First-principles data

Boltzmann equation in r²SCAN run on rhombohedral Co2Sn3Te3 (cobalt tin telluride) in R-3, rhombohedral, temperature: 300 finished: Tr(κ_L)/3 (r2SCAN, T = 300 K) = 5.06 W/m·K, lowest principal lattice thermal conductivity at 300 K from the phonon Boltzmann equation with r2SCAN force constants = 4.93 W/m·K, lattice thermal conductivity anisotropy ratio κ_max/κ_min at 300 K (BTE, r2SCAN) = 1.08, mean relative phonon linewidth at 300 K (BTE, r2SCAN) = 0.60 %, r2SCAN BTE coherent share of κ_lat at 300 K = 2.00 %; vs expt.: CoSn1.5Te1.5 (alloy, ternary skutterudite, rhombohedral, R-3): thermal conductivity 0.6 W/(m K) (300 K)
r²SCAN+rVV10 run on orthorhombic Cs2Cd3Te4 (cesium cadmium telluride) in Ibam, orthorhombic finished: theoretical density = 5.42 g/cm³, ΔE vs. competing phases = -35 meV/atom, cohesive energy = 2.60 eV/atom; vs expt.: Cs2Cd3Te4 (phase not stated): density 5.54 g/cm³
a photodiode's simulation (drift-diffusion, with HSE06's gap and AMSET on r²SCAN's bands) run on tetragonal Zn2Cd2BaSe4S in P-4m2, tetragonal, wavelength: 355, thickness: 2000, diameter: 80, bias: 5, gap: HSE06, bands: semilocal finished: photodiode 3 dB bandwidth = 4.59 GHz, quantum efficiency at a wavelength of 355 nm = 100 %, η × f_3dB = 4.59 GHz, saturation photocurrent density = 332.6 A/cm²
r²SCAN's bands fitted to HSE06's (with spin-orbit coupling) run on delafossite AlCuO2 in R-3m, rhombohedral, temperature: 600, bands: hse06, doping: 21 finished: E_g used (HSE06+SOC, < 0 for band overlap) = 3.48 eV
r2SCAN run on cubic Mn7Co intermetallic in Im-3m, cubic finished: theoretical density = 6.61 g/cm³, ΔE vs. competing phases = 66 meV/atom, cohesive energy = 3.44 eV/atom, total density of states (TDOS) at E_F = 0.85 per eV per atom
Boltzmann equation in PET-MAD, on a structure that the potential relaxed and DFT didn't run on Sn2GeSi in I-42d, temperature: 300 finished: isotropic average of the lattice thermal conductivity κ_l at 300 K from MLP-based BTE calculations = 33.99 W/m·K, phonon thermal conductivity in the direction of highest conductivity at 300 K from Boltzmann transport calculations with an ML potential = 34.67 W/m·K, MLIP-BTE phonon thermal conductivity at 300 K, minimised over all directions = 32.64 W/m·K, κ_L,max/κ_L,min at 300 K (MLIP, BTE) = 1.06, average isotopically pure lattice thermal conductivity at 300 K (BTE, machine-learning potential) = 37.85 W/m·K, average fractional linewidth Γ/ω at T = 300 K from the phonon BTE with an ML potential = 0.51 %
r2SCAN run on chernovite (YAsO4) finished: mean linear thermal expansion coefficient at 300 K within the full quasi-harmonic approximation (r2SCAN) = 3.9 10⁻⁶/K, fraction of the positive contribution to thermal expansion canceled by modes with negative Grüneisen parameters at 300 K (r2SCAN) = 17 %, r2SCAN lattice thermal conductivity to linear CTE ratio κ_L/α at 300 K = 3.53 MW/m
r²SCAN+rVV10 run on orthorhombic Ca2PbS3 (calcium lead sulfide) in Cmcm, orthorhombic finished: total magnetic moment per atom = 0.0 μ_B/atom
r²SCAN+rVV10 run on triclinic SbNOF6 in P1, triclinic finished: volume per atom = 13 A^3/atom
HSE06+D3 run on MgTe in F-43m finished: calculated energy gap = 3.5 eV; vs expt.: band gap 3.5 eV (quoted in the Experimental column of Table 1)
r2SCAN run on Pd4Au3In in I4/mmm finished: K_0 = 161 GPa
HSE06 run on cubic CsW2NO2F14 in Pa-3, cubic finished: calculated energy gap = 5.7 eV
r2SCAN run on trigonal Ca2H2Te(01-11) in P-3m1, trigonal finished: valence band maximum below the vacuum level = 4.7 eV
r²SCAN+rVV10 run on tetragonal ordered LiIn0.5Ga0.5Te2 in I-4, tetragonal finished: formation energy from the elements = -0.7 eV/atom
AMSET without the carriers' screening of phonons (r²SCAN's bands fitted to HSE06's, with spin-orbit coupling) run on CsCu2VTe4 in C2, temperature: 600, bands: hse06, carriers: holes, doping: 19 finished: μ_p at 600 K from AMSET = 12 cm²/Vs, second-best-axis μ_p at 600 K computed with AMSET = 13 cm²/Vs, relative contribution of polar optical phonons to hole scattering in the pure crystal at 600 K = 98 %, Fröhlich scattering rate for holes in the pristine material at 600 K = 142.4 per ps, hole drift mobility μ computed using AMSET at a carrier density of 10¹⁹ cm⁻³ and 600 K = 10 cm²/Vs, AMSET-predicted p-type electrical conductivity at a carrier density of 10¹⁹ cm⁻³ and T = 600 K = 16 S/cm
r2SCAN run on Bi8TiF6 in P4/nmm finished: volume per atom = 27 A^3/atom